spodiosite-type Ca2(AsO4)Cl: calculated and measured properties

Density
- calculated, r2SCAN: 3.42 g/cm³
- experiment: 3.4 g/cm³ (spodiosite, single crystal, X-ray density)
- experiment: 3.41 g/cm³ (spodiosite type, orthorhombic, X-ray)

Volume
- calculated, r2SCAN: 15.43 Å³/atom
- experiment: 15.52 Å³/atom (diffraction)